First-principles data

[HSE06+D3(BJ)] Bi1 I1 Se1 in P2_1/m, No. 11, (100) plane strained biaxially by -0.5%: computed band gap = 1.93 eV; vs experiment: unstrained Bi1 I1 Se1 (Pnma): band gap = 1.29 eV (powder, diffuse reflectance)
[GFN1-xTB (tight binding)] hafnium titanium sulfide (HfTi7S8) in P-6m2, No. 187: density of states within about 0.4 eV of the Fermi level = 2.698 states/eV per atom
[r²SCAN] intermetallic La3Ni2Sn7 in Cmmm, No. 65: density of states within about 0.4 eV of the Fermi level = 0.377 states/eV per atom
[PBEsol] MgZn2 in C2/c, +1.5% biaxial strain in the (001) plane (remark: doubtful): mean in-plane stress, positive in tension = 1.915 GPa
[rMS-RPBEl] tantalum cobalt silicide (Ta2Co3Si) in P6_3/mmc, No. 194: volume = 12.5 Å³ per atom
[PBEsol] intermetallic BaMgAu2Zn in C2, No. 5: volume = 23.1 Å³ per atom
[AK13] barium nickel oxide (Ba6Ni5O15) in R32, No. 155, (10-10) plane strained biaxially by -1%: largest spin moment on one atom = 1.607 μB
[PET-MAD-S 1.6 (machine-learned potential)] In6AsP5 in P31m, +3% shear strain between [11-20] and [1-100]: energy relative to the unstrained cell = 1.978 meV/atom, shear stress = 0.853 GPa
[PBEsol] MnCu3Al2 in P4/mmm, on the lattice of MnRu3Al2: mean distance to the nearest neighbour = 2.548 Å, mean distance from the Cu site to its first shell of neighbours = 2.698 Å
[PBEsol] strontium calcium iridium sulfide (Sr2CaIrS6) in P2_1/c, No. 14: formation energy = -1.29 eV per atom
[PET-OMAD-S (machine-learned potential)] C3 Ge3 Si4 in Cm, No. 8, (100) plane strained biaxially by +0.5%: volume = 14.2 Å³ per atom
[HSE06] Pb3 S2 Te1 in P-3m1, No. 164: computed smallest direct gap = 0.780 eV